First-principles data

Cs3CuO (space group P63/mmc), +1% uniaxial strain along [1-100], other dimensions held
functional: HSE06
calculated minimum direct band gap: 2.449 eV

Nb2LiCsO6 (space group P4/mmm)
functional: r²SCAN
remark: doubtful
orientationally averaged effective hole mass (harmonic average): 0.992 m_e

Ta2Mn2O7 (space group Fd-3m), antiferromagnetic order between adjacent (001) planes
functional: PBEsol
net magnetic moment μ: 0.00 μB/atom

SnGe6SeTe6 (space group Cm), uniaxially strained by +3% along [100]
functional: HSE06@PBE
calculated minimum direct band gap: 0.697 eV

Ta2Br (space group C2/m), at the lattice parameters of Ta2Cl
functional: PW91
D(E) averaged from about 0.2 eV below to about 0.2 eV above E_F: 0.652 states/eV per atom
mean magnitude of the group velocity on the Fermi surface: 4.266 10⁵ m/s

Bi2ZnCa2 (space group Ibam)
functional: PET-MAD-S 1.6 (machine-learned potential)
average volume per atom: 29.9 Å³ per atom

VWN2Se2 (space group P4/mmm), +1.5% biaxial strain in the (001) plane
functional: PBE
maximum local spin moment: 1.042 μB

zinc-blende BN
functional: LDA
energy relative to wurtzite: -17.97 meV per atom

Mo2VHf (space group P2/m)
functional: r²SCAN
D(E) averaged from about 0.2 eV below to about 0.2 eV above E_F: 1.050 states/eV per atom
mean magnitude of the group velocity on the Fermi surface: 4.045 10⁵ m/s
isotropic shear modulus μ (Hill approximation): 56.94 GPa
Young's modulus (Voigt–Reuss–Hill average): 155.5 GPa
polycrystalline Poisson's ratio ν (Hill average): 0.365
v_L (polycrystal): 4.994 km s⁻¹

Ag3Ca (space group I4/mmm)
functional: LDA
calculated E_g: 0.00 eV

CuCNO (space group R3m)
functional: PBEsol
average volume per atom: 11.9 Å³ per atom

cubic perovskite AlYO3
functional: PBEsol
effective mass of electrons: 0.44 m_e

ordered Hf0.75Zr0.25O2 (space group P-42m)
functional: PW91
calculated E_g: 4.44 eV

FeNi2Rb5O6 (space group I-42d)
functional: PBE+U
average volume per atom: 20.0 Å³ per atom

ordered Ge0.375Si0.625 (space group Cm)
functional: PBEsol
effective mass of electrons: 0.27 m_e

Rh3W (space group P63/mmc), (0001) biaxial strain, ε = -2%
functional: SevenNet-l3i5 (machine-learned potential)
E_strain: 17.20 meV per atom
avg. in-plane stress (+ = tension): -9.963 GPa

Zr2NbO6 (space group P-3m1), (0001) biaxial strain, ε = +1.2%
functional: r²SCAN
a-axis lattice constant: 3.616 Å
c: 8.623 Å
volumetric mass density: 6.315 g/cc
average nearest-neighbor distance: 2.171 Å
shortest Zr–neighbor distance in the first coordination shell: 2.197 Å
longest Zr bond length in the first coordination shell: 2.211 Å

HfSiC2 (space group P63mc), (10-10) biaxial strain, ε = +1.5%
functional: SevenNet-0 (machine-learned potential)
average volume per atom: 13.0 Å³ per atom

Li2O (space group Pn-3m)
functional: LDA
remark: without LO-TO splitting
highest Γ-point phonon frequency: 782 1/cm
lab value: Li2O (antifluorite, Fm-3m): highest zone-centre phonon 520 cm⁻¹ (powder, Raman spectroscopy)

wurtzite InN (space group P63mc)
functional: AM05
ΔH_f: -0.08 eV/atom
lab value: formation enthalpy -4.8 kcal/mol (298 K)

SrPtAs (space group P63/mmc), -3.6% uniaxial strain along [1-100]
functional: r²SCAN
calculated E_g: 0.00 eV
lab value: unstrained SrPtAs (P63/mmc): band gap 0 eV (a metal, no gap)

ReSSe, isolated sheet
functional: PBE
remark: doubtful
z_max − z_min of the atomic positions: 3.213 Å
a-axis lattice constant: 3.255 Å
Re-site bond length averaged over the 6 nearest neighbours: 2.475 Å

GaIn2As3 (space group P3m1)
functional: PET-OMat-S+D3(BJ) (machine-learned potential)
remark: without LO-TO splitting
highest Γ-point phonon frequency: 244 1/cm

2H-CoAgO2, (0001) in-plane biaxial strain of +2.25%, no out-of-plane cell relaxation
functional: SevenNet-0 (machine-learned potential)
remark: without LO-TO splitting
highest Γ-point phonon frequency: 448 1/cm